Calculated properties

GGA-PBE run on TiO2(B) (C2/m), +1% uniaxial strain along [010] finished: lattice constant a = 12.24 Å, lattice constant b = 3.797 Å, lattice constant c = 6.609 Å, density = 3.610 g/cm³, mean distance to the nearest neighbour = 1.869 Å, shortest distance from Ti to its first shell of neighbours = 1.777 Å; vs measured: TiO2 (C2/m): a = 12.179, b = 3.741, c = 6.525 Å (powder, diffraction, on the paper's own axes); unstrained TiO2 (TiO2(B), monoclinic, C2/m): density = 3.73 g/cm³
GGA-PBEsol run on Ti2Nb2CN3 (Pmmm, No. 47), (100)-plane biaxial strain: +1% finished: lattice constant a = 3.035 Å, lattice constant b = 4.354 Å, lattice constant c = 6.195 Å, density = 6.807 g/cm³, mean distance to the nearest neighbour = 2.156 Å, shortest distance from Nb to its first shell of neighbours = 2.135 Å
GGA-PBE run on In4P3As (P-4m2) finished: lattice constant a = 4.255 Å, lattice constant c = 12.02 Å, density = 4.786 g/cm³, mean distance to the nearest neighbour = 2.597 Å
GGA-PBE run on vanadium aluminum oxide VAl3O6 (R3, No. 146), (0001)-plane biaxial strain: -2% finished: lattice constant a = 4.795 Å, lattice constant c = 13.50 Å, density = 4.224 g/cm³, mean distance to the nearest neighbour = 1.870 Å, shortest distance from Al to its first shell of neighbours = 1.845 Å, longest distance from Al to its first shell of neighbours = 2.004 Å
r²SCAN run on GeSi3C3Sn (Cm, No. 8), (001)-plane biaxial strain: +0.75% finished: lattice constant a = 12.82 Å, lattice constant b = 3.381 Å, lattice constant c = 5.916 Å, density = 4.556 g/cm³, mean distance to the nearest neighbour = 1.981 Å, shortest distance from Si to its first shell of neighbours = 1.886 Å
r²SCAN run on Sn2GeSi3N8 (Pm, No. 6), -1.2% [001] uniaxial strain finished: lattice constant a = 7.896 Å, lattice constant b = 3.099 Å, lattice constant c = 7.861 Å, density = 4.878 g/cm³, mean distance to the nearest neighbour = 1.807 Å, shortest distance from N to its first shell of neighbours = 1.729 Å
DFT-LDA run on Al2CS (R3m) finished: lattice constant a = 3.409 Å, lattice constant c = 17.87 Å, density = 2.715 g/cm³, mean distance to the nearest neighbour = 2.019 Å, shortest distance from C to its first shell of neighbours = 1.889 Å, longest distance from C to its first shell of neighbours = 2.002 Å
GGA-PBEsol run on BiTiO3 (Pm-3m), at 4 GPa finished: lattice constant a = 3.896 Å, density = 8.560 g/cm³, mean distance to the nearest neighbour = 2.109 Å